First-principles data

With r2SCAN+U, we obtain for MnAs2O6 (space group P-31m) a calculated minimum vertical gap between the valence and conduction bands of 2.77 eV.
Calculations on the (130) face of GeSi3O8 (space group Cc) with r2SCAN meta-GGA (remark: perhaps lowered by a distortion) yield an E_surf of 2.10 J m-2.
With r2SCAN meta-GGA, we obtain for K2Nb3Se6 (space group P6_3/mcm) a formation energy of -1.21 eV/atom.
With G₀W₀@r2SCAN (with r2SCAN's spin-orbit coupling added), we obtain for Y2ZnSe4 spinel a calculated spin-orbit-corrected G0W0 minimum direct gap of 1.47 eV and a calculated direct QP gap minus fundamental QP gap (G_0W_0, SOC included) of 0.00 eV.
Calculations on Ti5Ta3Al2B8C2 (space group P6_3/mmc) with r2SCAN meta-GGA yield a bulk modulus K of 227 GPa.
Calculations on Bi4Nb10TcTeO36 (space group P1) with r2SCAN meta-GGA (remark: the magnetic order is undecided) yield a maximum local magnetic moment of 1.55 Bohr magnetons, a saturation magnetisation μ_0M_s of 0.05 T and an energy gain of the FM state over the most stable alternative spin configuration of -1 meV per magnetic atom.
With r2SCAN meta-GGA, we obtain for the (123) face of Ca6Au5Sb (space group Immm) an E_surf of 0.66 J m-2.
Calculations on 3C-GaP with r2SCAN+rVV10 yield a formation energy of -0.52 eV/atom. In the lab, GaP (F-43m) shows a formation enthalpy of -102 kJ/mol (cubic).
With r2SCAN meta-GGA, we obtain for BaPtSb (space group I4_1md) a volume per atom of 29.2 Å3/atom.
Calculations on Cu4S3 (space group P63/m) with DFT (PBEsol) yield a formation energy of -0.18 eV/atom.
With HSE06 hybrid DFT, we obtain for Ba16Hf8S35 (space group C2) a calculated minimum vertical gap between the valence and conduction bands of 1.05 eV.
Calculations on ScZrN2 (space group I41/amd) with r2SCAN meta-GGA yield a volume per atom of 11.7 Å3/atom.
Calculations on Pd3Zn10 (space group I-42m) (slab: large) with RPBE (remark: relaxed again to a volume 8% larger than its try's) yield a H adsorption energy (RPBE) of 0.07 eV, a CO adsorption energy using the revised PBE functional of Hammer, Hansen and Nørskov of -0.64 eV and an energy of adsorption of H minus that of CO using the Hammer–Hansen–Nørskov revised PBE (RPBE) functional of 0.71 eV.
Calculations on SnSb (space group Cmcm) with r2SCAN+rVV10 yield a formation energy of 0.06 eV/atom.
Calculations on CdIn4Sb4S (space group R3m) with r2SCAN+rVV10 yield a bulk modulus K of 47 GPa.
With HSE06 hybrid DFT, we obtain for Cu2SiS3 (space group C2) a calculated energy band gap of 1.54 eV. Measurements on Cu2SiS3 (Cc) find a band gap of 2.56 eV (powder).
With r2SCAN meta-GGA, we obtain for the (0001) surface of W2OsN (space group P-6m2) a WF of 5.76 eV.
With r2SCAN meta-GGA, we obtain for the (213) face of KHf2N3 (space group I4/mmm) an E_surf of 1.59 J m-2.
With r2SCAN meta-GGA, we obtain for the (0001) surface of Sc2Hf3Ir3Cu2Sn2Sb3 (space group P3m1) an E_surf of 1.49 J m-2.
Calculations on Sr5V3O13 (space group P-3) with r2SCAN+U yield a crystal density of 4.15 g/cm^3 and a decomposition energy (negative if stable) of -4 meV atom⁻¹.
With r2SCAN+rVV10, we obtain for InAl2Sb3 (space group P63mc) a shear modulus μ of 28 GPa and a Young modulus of 72 GPa.
With r2SCAN+U, we obtain for Y3TiO6 (space group R-3) a formation energy of -3.77 eV/atom.
With r2SCAN meta-GGA, we obtain for ScVO4 (space group P2/c) a formation energy of -3.08 eV/atom.
Calculations on the (001) face of BeGeSi29N40 (space group Pm) with r2SCAN meta-GGA yield an E_surf of 2.56 J m-2.
Calculations on BaNiAs2O7 (space group P-1) with r2SCAN+U yield a maximum local magnetic moment of 1.71 Bohr magnetons, a saturation magnetisation μ_0M_s of 0.00 T and an energy gain of the FM state over the most stable alternative spin configuration of -3 meV per magnetic atom.
With r2SCAN meta-GGA, we obtain for BaCu9Al4 (space group Ima2) a magnetic moment of 0.00 μB/atom.
With r2SCAN+rVV10, we obtain for Mg3HgSe4 (space group Pm-3m) a formation energy of -1.10 eV/atom.
Calculations on MgRu3Os3Al2Si7 (space group P-1) with HSE06 hybrid DFT yield a calculated minimum vertical gap between the valence and conduction bands of 0.88 eV and a calculated band-gap energy (incl. SOC) of 0.86 eV.
With r2SCAN meta-GGA, we obtain for TbRu2P2 (space group I4/mmm) a crystal density of 9.02 g/cm^3, a decomposition energy (negative if stable) of -35 meV atom⁻¹ and a density of states at the Fermi energy of 0.37 per eV per atom.
With r2SCAN+U, we obtain for Mg4Mo3O12 (space group Pnma) a magnetic moment of 0.00 μB/atom.
Calculations on Ba3SbTe (space group P3m1) with r2SCAN+rVV10 yield a volume per atom of 53.7 Å3/atom.
With r2SCAN meta-GGA, we obtain for CaY5RuIr3Ge2Si4 (space group Cm) a volume per atom of 19.4 Å3/atom.